Computed values

According to DFT (r2SCAN), IrNi3S8 (No. 164) has a mean atomic volume of 16.5 Å³ per atom.
According to hybrid DFT (HSE06), ZnCu4Si2S7 (No. 9) has a mean atomic volume of 18.2 Å³ per atom.
At the r²SCAN+rVV10 level, SnAg2Cs2Te2S2 (No. 15) shows a mean atomic volume of 32.4 Å³ per atom.
At the r²SCAN+rVV10 level, PtNa3 (No. 194) shows a mean atomic volume of 23.2 Å³ per atom.
At the DFT (LDA) level, Hf7Li8N12 (No. 12) shows a mean atomic volume of 10.1 Å³ per atom.
According to DFT (r2SCAN), NbCrO4 (No. 109) has a mean atomic volume of 10.9 Å³ per atom.
At the DFT-PBEsol level, Pb2Zr3C2 (No. 166) shows a mean atomic volume of 18.1 Å³ per atom.
At the r²SCAN+rVV10 level, CdTe (No. 61) shows a mean atomic volume of 34.9 Å³ per atom. Measurements on CdTe (F-43m) find a volume of 34.01 Å³/atom (diffraction).
According to SCAN, Cu9O2 (No. 12) has a mean atomic volume of 11.5 Å³ per atom.
According to DFT (r2SCAN), MgY2SiO6 (No. 14) has a mean atomic volume of 10.3 Å³ per atom.
At the DFT (r2SCAN) level, Y2O5C (No. 15) shows a mean atomic volume of 12.1 Å³ per atom.
According to r²SCAN+rVV10, Mg3Te2Se (No. 36) has a mean atomic volume of 30.7 Å³ per atom.
At the DFT (r2SCAN) level, FeNbAs (No. 216) shows a mean atomic volume of 15.1 Å³ per atom.
At the r²SCAN+U+rVV10 level, Mo2Ni6As2O17 (No. 155) shows a mean atomic volume of 11.1 Å³ per atom.
At the DFT (r2SCAN) level, Zn2Ni5NbSb2 (No. 139) shows a mean atomic volume of 14.8 Å³ per atom.
According to r²SCANh, Al6GaIn8AgO24 (No. 156) has a mean atomic volume of 11.1 Å³ per atom.